DFT results

AK13 gives C₂H₁₀BN in P2₁/c (at 3 GPa) a theoretical energy gap of 9.53 eV.
PET-OMat-S+D3(BJ) (machine-learned potential) predicts that C₄H₂N₄S₄ in C2/c has a volume per atom of 14.4 A^3/atom. Measurements on it find a volume of 15.05 Å³/atom (291 K, diffraction).
DFT (PBEsol) predicts that Fe₃Al₂Si in P3̄m1 (+2% isotropic strain within the (0001) plane) (remark: doubtful) has an E(ε) − E(0) of 12.63 meV/atom.
hybrid DFT (HSE06) predicts that Sr₂TaNbN₂O₄ in P4cc (at 2.5 GPa) has a theoretical energy gap of 2.64 eV.
TASK gives CdZnTe₂ in P4̄m2 an absorption edge at α = 10 μm⁻¹ of 3.183 eV, a R at 589 nm of 22.16 %, a n(589 nm) of 2.779, an extinction coefficient κ (λ = 589 nm) of 0.014, a n(193 nm) of 1.880 and an extinction coefficient κ (λ = 193 nm) of 1.921.
DFT (r2SCAN) gives NaNbO3 in Pm-3m (remark: doubtful) a mh* (harmonic average over directions) of 1.591 m_e.
DFT (r2SCAN) predicts that orthorhombic strontium molybdate(IV) (-0.8% isotropic strain within the (001) plane) has a volume per atom of 12.4 A^3/atom.
HSEsol+SOC predicts that Ti₃GaC in Pm3̄m (-3% isotropic strain within the (001) plane) has a density of electronic states g(E) within roughly 0.2 eV on either side of the Fermi level of 0.441 states/eV per atom, an E(ε) − E(0) of 36.44 meV/atom and an average of the two in-plane principal stresses (tension taken as positive) of -15.04 GPa.
DFT (r2SCAN) gives Ti₅CrMn₆ in Immm (at 7.5 GPa) a longest center-to-vertex distance in the Mn coordination polyhedron of 3.021 Å and a relative volume change of -3.308 %.
DFT (PBEsol) predicts that Ba₂AgAl in R3m has an elastic constant C13 of 7.95 GPa, an elastic constant C33 of 11.18 GPa, an elastic constant C44 of 3.59 GPa, a ν (Hill average) of 0.293, a polycrystalline longitudinal elastic wave velocity vl of 2.264 km/s and a vt (polycrystal) of 1.224 km/s.
rVV10 predicts that W₂NbS₅Te in P3m1 has a density of electronic states g(E) within roughly 0.2 eV on either side of the Fermi level of 0.337 states/eV per atom, a G_Hill of 32.29 GPa, a VRH Young's modulus of 81.17 GPa, an elastic constant C11 of 187.7 GPa, an elastic constant C12 of 49.27 GPa and an elastic constant C13 of 15.23 GPa.
TM gives MnO4 in P2/m (spins alternating (100) planes) (remark: doubtful: it includes the strain energy of another functional's geometry) an energy relative to the FM-initialized state of 174.6 meV per Mn atom.